Simulation summary

Experiment gives GeS (Pnma) a smallest direct gap of 1.7 eV (single crystal, 20 K, photoreflectance).
Task: estimate the LDA result for orthorhombic GeS [Pnma, #62].
Answer: calculated minimum vertical band gap 1.083 eV

Q: What does r2SCAN give for CsCl-type TiZn?
A: The compression modulus is 126 GPa.